DFT results

compound & symmetry & system & theory & remark & result & lab value \\
\hline
Ni4AlSi & P-6m2, no. 187 & - & revTPSS & - & near-Fermi-level density of states (DOS, window half-width ≈ 0.2 eV) 0.542 states/eV per atom & - \\
omega-titanium & - & at 8 GPa & r2SCAN meta-GGA & - & volume per atom 16.0 Å3/atom & Ti (P63/mmc) at ambient pressure: volume = 17.66 Å³/atom (diffraction) \\
Sc2Ge2S5 & P-3m1, no. 164 & - & DFT-LDA & without LO-TO splitting & highest phonon wavenumber at q = 0 (without LO–TO splitting) 363 cm-1 & - \\
ordered AlP0.5As0.5 & R3m, no. 160 & +0.75% uniaxial strain along [11-20] & PBE+D4 & - & total energy per atom referenced to zero strain 0.440 meV atom⁻¹; stress along the uniaxial loading direction (positive for tension) 0.879 GPa & - \\
ordered SnS1.75Se0.25 & Pm, no. 6 & -1.5% uniaxial strain along [100] & PBE+D3(BJ) & - & lattice parameter a 6.289 Å; b-axis length 3.702 Å; unit-cell parameter c 11.75 Å; density ρ 4.725 g cm⁻³; average distance from each atom to its closest neighbor 2.576 Å; shortest bond length from Sn to its first coordination sphere 2.561 Å & - \\
Al8O8TeSe3 & C2/m & at 7.5 GPa & DFT (PBEsol) & - & volume per atom 14.5 Å3/atom & - \\
Sn2NbSe3Te3 & P3m1 & - & optB88-vdW & - & near-Fermi-level density of states (DOS, window half-width ≈ 0.2 eV) 0.655 states/eV per atom & - \\
Tl6SiGeF14 & Cmmm, no. 65 & at 4.5 GPa & LAK & - & conduction-band effective mass 0.48 m_e & - \\
magnesium metastannate & R32, no. 155 & - & DFT (PBE) & doubtful: it includes the strain energy of another functional's geometry & heat of formation -2.00 eV per atom & - \\
YBaCuFeO5 & P4mm, no. 99 & - & DFT (PBEsol) & - & lattice parameter a 3.856 Å; unit-cell parameter c 7.543 Å; density ρ 6.303 g cm⁻³; average distance from each atom to its closest neighbor 2.059 Å & a = 3.893 Å (oxygen-deficient perovskite, tetragonal, neutron powder diffraction) \\
Ti2RhGa & Pmmm, no. 47 & - & r2SCAN meta-GGA & doubtful: it includes the strain energy of another functional's geometry & heat of formation -0.63 eV per atom & - \\
Pb2CO3Br2 & P4/mbm & - & LAK & - & conduction-band effective mass 0.53 m_e & - \\
Ta2Nb2VN5 & C2/m, no. 12 & - & optB88-vdW & - & near-Fermi-level density of states (DOS, window half-width ≈ 0.2 eV) 0.470 states/eV per atom & - \\
Sr3Co4Sb4 & Fmm2, no. 42 & - & DFT (PBE) & - & heat of formation -0.42 eV per atom & - \\
NiCoSi2 & P21 & - & DFT (PBE) & - & volume per atom 11.1 Å3/atom & - \\
Ni3Sn2Bi2 & C2/m, no. 12 & -1% biaxial strain in the (010) plane & DFT-LDA & doubtful: the k-mesh, or the interpolation on it, may be too coarse & near-Fermi-level density of states (DOS, window half-width ≈ 0.2 eV) 0.434 states/eV per atom & - \\